Calculated properties

triclinic Sn2Ge6SeTe7 (P1, triclinic), arsenic substitutional on tellurium (As_{Te}) (site 3 of 7), 1 out of 14
functional: PBEsol
a: 4.152 Å
b: 7.423 Å
unit-cell edge length c: 13.86 Å
⟨d⟩ from the doped site to its 6 NNs: 2.836 Å
relative change in volume per atom: -2.410 %

D022 TaAl3
functional: r2SCAN
a: 3.836 Å
unit-cell edge length c: 8.505 Å
experiment: a = 3.851, c = 8.558 Å (D0_22)

monoclinic Ga5N2PAs2 (Cm, monoclinic)
functional: r2SCAN
a: 6.345 Å
b: 3.663 Å
unit-cell edge length c: 15.16 Å

monazite-type LaVO4, tungsten substitutional on vanadium (W_{V}), 1 out of 4
functional: HSE06
a: 6.806 Å
b: 7.291 Å
unit-cell edge length c: 8.172 Å
⟨d⟩ from the doped site to its 4 NNs: 1.796 Å
relative change in volume per atom: 1.177 %

monoclinic CsC2O2 (C2/m, monoclinic)
functional: r2SCAN
a: 11.11 Å
b: 7.018 Å
unit-cell edge length c: 4.837 Å
experiment: a = 11.177, b = 7.045, c = 4.742 Å (295 K, X-ray powder diffraction, on the paper's own axes)

monoclinic BaSrGeS4 (P2_1/m, monoclinic), boron substitutional on germanium (B_{Ge}), with 25% boron
functional: r2SCAN
a: 6.760 Å
b: 6.583 Å
unit-cell edge length c: 8.605 Å
⟨d⟩ from the doped site to its 4 NNs: 1.958 Å
relative change in volume per atom: -3.168 %

tetragonal Sr2RhAgN (strontium rhodium silver nitride) (P4/mmm, tetragonal)
functional: r2SCAN
a: 5.408 Å
unit-cell edge length c: 3.797 Å
density ρ: 5.981 g/cm^3
average nearest-neighbor distance: 2.502 Å
mean Sr–neighbor distance (2 nearest neighbors): 2.704 Å

hexagonal Li2IrSi3 (lithium iridium silicide) (P6_3/mmc, hexagonal)
functional: r2SCAN
a: 4.984 Å
unit-cell edge length c: 7.869 Å
experiment: a = 5.018, c = 7.84 Å (293 K, synchrotron powder X-ray diffraction)

hexagonal CaPt3Al2 intermetallic (P6/mmm, hexagonal), scandium substitutional on calcium (Sc_{Ca}), with 16.7% scandium
functional: r2SCAN
a: 5.573 Å
unit-cell edge length c: 3.900 Å
⟨d⟩ from the doped site to its 18 NNs: 3.313 Å
relative change in volume per atom: -0.746 %

tetragonal Ga3S4 (gallium sulfide) (I4_1/amd, tetragonal)
functional: PBEsol
a: 7.203 Å
unit-cell edge length c: 10.19 Å

monoclinic GdNbO4 (gadolinium niobium oxide) (C2/c, monoclinic)
functional: PBEsol
a: 7.053 Å
b: 11.03 Å
unit-cell edge length c: 5.083 Å
experiment: b = 11.09 Å (diffraction, on the paper's own axes)

PrZn3P3 (P63/mmc)
functional: PBEsol
a: 3.979 Å
unit-cell edge length c: 19.52 Å
experiment: a = 4.04, c = 19.979 Å (single crystal, single-crystal X-ray diffraction)

Ni7Al (Fm-3m)
functional: r2SCAN
a: 7.008 Å

Mg2SiO4 (Fd-3m), Zn substituting for Si, 1 in 8
functional: r2SCAN
a: 8.112 Å
⟨d⟩ from the doped site to its 4 NNs: 1.900 Å
relative change in volume per atom: 1.887 %

IrWO5 (Amm2)
functional: r2SCAN
a: 3.759 Å
b: 3.921 Å
unit-cell edge length c: 12.34 Å

alpha-AgGaO2 (R-3m, rhombohedral)
functional: r2SCAN
a: 2.991 Å
unit-cell edge length c: 18.63 Å
experiment: a = 2.989, c = 18.523 Å (3-layer polytype, powder XRD)